Task: estimate the EAM (force field) result for orthorhombic TaWMo (Amm2).
Answer: mean atomic volume 16.4 Å³/atom

Experimentally, undoped SrTiO3 (Pm-3m) has a band gap of 3.2 eV (bulk).
Q: What does hybrid DFT (HSE06) give for vanadium at the titanium position in tausonite (STO) (doped with 25% vanadium)?
A: The calculated maximum bandgap in the neighbourhood of the Fermi energy is 1.115 eV, the calculated highest occupied to lowest unoccupied eigenvalue gap is 0.788 eV, the total magnetic moment per cell is 1 μB and the maximum spin magnetic moment on a single atom is 0.962 μB.

In experiments on CaCO3 (R-3c), the formation enthalpy is -1205 kJ/mol (calcite, 298.15 K).
Task: estimate the DFT (PBE) result for calcite CaCO3 (R-3c).
Answer: heat of formation -2.39 eV/atom

In experiments on NbNO (P21/c), the band gap is 2.3 eV (film, 40 nm, (100) face, absorption edge from transmittance and reflectance).
Q: What does HSE06@PBE give for the tetragonal NbNO (100) surface (I4_1md) (3.9-Å-thick slab)?
A: The calculated min. direct gap is 3.367 eV.

Task: estimate the DFT (PBEsol) result for a freestanding sheet of WMoTe3S (remark: doubtful).
Answer: work function Φ 4.24 eV

Task: estimate the DFT (PBEsol) result for a freestanding sheet of rhombohedral GeCrTe3 (R-3) (2L).
Answer: CBM depth below vacuum 4.70 eV

Q: What does MACE-MPA-0 (machine-learned potential) give for Sn2Pb2SiGe5 (C2)?
A: The mean atomic volume is 28.4 Å³/atom.

Q: What does DFT-LDA give for calcite-type GaBO3 (R-3c)?
A: The calculated maximum bandgap in the neighbourhood of the Fermi energy is 4.166 eV and the calculated highest occupied to lowest unoccupied eigenvalue gap is 4.166 eV.

Task: estimate the DFT (PBEsol) result for Al_Zn (site 3 of 3) in rhombohedral Mg2Zn3O5 (R3m) (doped with 11.1% aluminum).
Answer: a-axis lattice constant 3.233 Å, c-axis lattice parameter 39.30 Å, average nearest-neighbor distance at the 4-coordinate dopant site 1.804 Å and relative change in mean atomic volume -0.017 %

Task: estimate the PBE+D3(BJ) result for the monoclinic GeSiN2O (010) surface (Cm) (4.5-Å-thick slab).
Answer: calculated min. direct gap 0.605 eV

Task: estimate the DFT (PBEsol) result for the L12 PtFe3 (111) surface (Pm-3m) (8.6-Å-thick slab) (remark: doubtful: it includes the strain energy of another functional's geometry).
Answer: γ_surf 2.48 J/m^2

Q: What does PET-OMat-S (machine-learned potential) give for Pt_Cu× (next to 8 Al and 2 Ru) in orthorhombic RuPtCu2Al8 (C222) (36-atom supercell, elemental reference states)?
A: The energy of formation is -1.34 eV.

Task: estimate the DFT (PBE) result for a neutral Mo vacancy in a sheet of MoS2 (under -2.4% of biaxial strain in its plane, 36-atom cell).
Answer: ionization energy 5.52 eV

Experimentally, undoped Mg2SnS4 (orthorhombic, Pnma) has a band gap of 2.05 eV (approximate).
Q: What does DFT (PBE) give for Na_Mg (site 1 of 2) in olivine-type Mg2SnS4 (site fraction 1/8) (remark: doubtful: the moment doesn't fit the electron count, so bands are partly filled on this k-mesh)?
A: The calculated maximum bandgap in the neighbourhood of the Fermi energy is 1.938 eV and the calculated highest occupied to lowest unoccupied eigenvalue gap is 0.000 eV.

Task: estimate the PET-OMat-S (machine-learned potential) result for the (10-10) surface of ZrTiN2 (R-3m) (3.6 Å film).
Answer: γ_surf 2.33 J/m^2

Task: estimate the DFT (PBEsol) result for the orthorhombic TaNbAsP (100) surface (Imm2) (5.0-Å-thick slab).
Answer: average nearest-neighbor distance ⟨dNN⟩ 2.474 Å, z_max − z_min of the slab's atomic positions 3.692 Å and minimum interatomic distance 2.359 Å

Q: What does PET-OMat-S+D3(BJ) (machine-learned potential) give for a freestanding sheet of monoclinic WMoS2Se2 (Cm) (2L)?
A: The cleavage energy is 0.53 J/m^2.

Task: estimate the PBE+D3(BJ) result for a sheet of AlGaCl6 (C2) (1 layer).
Answer: CBM depth below vacuum 3.93 eV

Q: What does WC give for the rhombohedral InCu3O2 (0001) surface (R-3m) (6.5-Å-thick slab)?
A: The calculated min. direct gap is 1.107 eV.

Measurements on ZnF2 (P42/mnm) find a volume of 11.56 Å³/atom (diffraction).
Task: estimate the DFT (r2SCAN) result for rutile ZnF2 (P42/mnm).
Answer: mean atomic volume 11.5 Å³/atom

Measurements on bulk GaAs (F-43m) find a band gap of 1.43 eV (bulk).
Q: What does SCAN give for the cubic gallium arsenide (110) surface (4.0-Å-thick slab)?
A: The calculated min. direct gap is 2.014 eV.

Task: estimate the TPSS result for the (110) surface of tetragonal SiS2 (I-42d) (9.5 Å film).
Answer: calculated min. direct gap 2.645 eV

Q: What does DFT (r2SCAN) give for As_Te (next to 1 Cd and 3 Hg) in trigonal CdHg2Te3 (P3m1) (site fraction 1/12)?
A: The substitution energy is 1.10 eV.

Task: estimate the DFT-LDA result for tetragonal Pb2MoWO8 (I-4) (remark: doubtful: it includes the strain energy of another functional's geometry).
Answer: heat of formation -2.15 eV/atom